{"formula": "Mg₂NiSi", "sg": "P6₃/mmc", "case": "(101̄0) surface plane, 7.1 Å thick film", "xc": "HSE12s", "calculated VBM–CBM gap [eV]": 0.00}
{"formula": "TiMnIrZn", "sg": "F-43m", "case": "(110) surface, 8.5 Å film", "xc": "r2SCAN+rVV10", "remark": "doubtful", "calculated VBM–CBM gap [eV]": 0.00}
{"formula": "WMo", "sg": "P4/nmm", "case": "(100) surface plane, 11.1 Å thick film", "xc": "HSE", "calculated VBM–CBM gap [eV]": 0.00}
{"formula": "Ni₂PdSn₄", "sg": "C2/m", "xc": "DFT-LDA", "calculated VBM–CBM gap [eV]": 0.00}
{"formula": "TaGaOBr₄", "sg": "P1", "xc": "M05", "calculated VBM–CBM gap [eV]": 3.07}
{"formula": "orthorhombic germanium monosulfide", "case": "nanosheet, 1-layer slab", "xc": "rev-vdW-DF2", "remark": "doubtful: it relaxed to a cell whose proportions differ from the given one's by over 8%", "calculated VBM–CBM gap [eV]": 1.58, "measured": "GeS (Pnma): band gap = 1.6 eV (nanostructure, 60 layers, absorption edge)"}
{"formula": "Y₅HfN₆", "sg": "C2/m", "case": "(010) surface plane, 10.1 Å thick film", "xc": "HSE", "calculated VBM–CBM gap [eV]": 0.00}
{"formula": "Zr3AlN", "case": "(110) film, about 10 Å thick, with Ga for the outermost Al", "xc": "r²SCAN", "calculated VBM–CBM gap [eV]": 0.00}
{"formula": "GdTlSe2", "sg": "R-3m", "xc": "HSE", "calculated VBM–CBM gap [eV]": 1.37}
{"formula": "SrCaCoMoO₆", "sg": "I4̄", "xc": "MS-PBEl", "calculated VBM–CBM gap [eV]": 0.00}
{"formula": "CaAu₄Al₈", "sg": "I4/mmm", "xc": "GGA-PBEsol", "calculated VBM–CBM gap [eV]": 0.00}
{"formula": "vanadium diboride", "case": "film, in (101̄1) orientation,, around 8 angstroms thick, outermost vanadium swapped out for titanium", "xc": "HSE", "calculated VBM–CBM gap [eV]": 0.00}
{"formula": "B11 TiAu", "case": "(100) surface plane, 6.6 Å thick film", "xc": "r2SCAN+SOC", "calculated VBM–CBM gap [eV]": 0.00}
{"formula": "BaCuAuP₄", "sg": "Fdd2", "xc": "r2SCAN0", "calculated VBM–CBM gap [eV]": 1.64}
{"formula": "Fe₄CoPt₂Ni", "sg": "P4mm", "case": "(110) surface plane, 3.8 Å thick film", "xc": "GGA-PBEsol", "calculated VBM–CBM gap [eV]": 0.00}
{"formula": "Au2Ag6Sb", "case": "(010) film, about 13 Å thick (on the ordered crystal's own axes), with Mg for the outermost Ag", "xc": "HSE", "calculated VBM–CBM gap [eV]": 0.00}
{"formula": "Mn₆Fe₃CoNi₂", "sg": "Cm", "xc": "HSE", "calculated VBM–CBM gap [eV]": 0.00}
{"formula": "Zr₂ZnIn", "sg": "I4/mmm", "xc": "GGA-PBEsol", "calculated VBM–CBM gap [eV]": 0.00}
{"formula": "TiNiZnIn", "sg": "F4̄3m", "xc": "WC", "calculated VBM–CBM gap [eV]": 0.00}
{"formula": "scandium niobate", "sg": "C2/c", "case": "(010) surface plane, 10.5 Å thick film", "xc": "r2SCAN+D3(BJ)", "remark": "doubtful: the cells may differ in a second way, such as a distortion that only some of them made, so their differences needn't come from the stated change", "calculated VBM–CBM gap [eV]": 3.87, "measured": "ScNbO4 (P2/c): optical gap = 4.8 eV (from a fit with excitons, not a Tauc plot, at room temperature, by diffuse reflectance, on a powder)"}
{"formula": "BiSbSe₂Te", "sg": "P2₁/m", "case": "nanosheet, number of layers: 2", "xc": "HSE06+D3", "calculated VBM–CBM gap [eV]": 1.15, "measured": "bulk BiSbSe2Te (phase not stated): band gap = 0.3 eV (single crystal, approximate, bulk gap of topological insulator)"}
{"formula": "Ir₂NiO₆", "sg": "P4₂/mnm", "case": "(001) surface plane, 13.9 Å thick film", "xc": "BEEF-vdW", "calculated VBM–CBM gap [eV]": 0.00}
{"formula": "Pb2CdSe3", "sg": "P-3m1", "xc": "HSE", "calculated VBM–CBM gap [eV]": 0.95}
{"formula": "Ba₃MnSb₂O₆", "sg": "P3̄m1", "case": "(101̄0) surface plane, 15.0 Å thick film", "xc": "DFT-LDA", "calculated VBM–CBM gap [eV]": 0.00}
{"formula": "BaSr2Ag3O6", "sg": "C2/m", "xc": "GGA-PBEsol", "remark": "doubtful: it relaxed to a cell whose proportions differ from the given one's by over 8%", "calculated VBM–CBM gap [eV]": 0.00}
{"formula": "ZrS2", "sg": "P21/m", "case": "(100) surface, 4.8 Å film", "xc": "HISS", "calculated VBM–CBM gap [eV]": 2.16, "measured": "bulk ZrS2 (1T, P-3m1): band gap = 1.7 eV"}
{"formula": "Pd2ZnIn", "sg": "Fm-3m", "case": "(110) surface, 6.7 Å film", "xc": "HSE", "calculated VBM–CBM gap [eV]": 0.00}
{"formula": "CsSnSb", "sg": "P63mc", "case": "(11-20) surface, 4.5 Å film", "xc": "HSE12s", "calculated VBM–CBM gap [eV]": 1.24}
{"formula": "MgAgInSeS₂", "sg": "Cm", "xc": "CAM-B3LYP", "calculated VBM–CBM gap [eV]": 4.34}
{"formula": "TeSe", "sg": "P212121", "case": "(010) surface, 6.6 Å film", "xc": "HSEsol", "calculated VBM–CBM gap [eV]": 0.97, "measured": "bulk Se0.5Te0.5 (alloy, P3121): optical gap = 0.75 eV (approximate, nominal composition, optical absorption)"}
{"formula": "Sr6RhGa2", "sg": "P-62m", "case": "(10-10) surface, 7.6 Å film", "xc": "HSE", "calculated VBM–CBM gap [eV]": 0.00}
{"formula": "MgHfSn₂", "sg": "R3̄m", "case": "(112̄0) surface plane, 8.3 Å thick film", "xc": "r2SCAN+SOC", "calculated VBM–CBM gap [eV]": 0.00}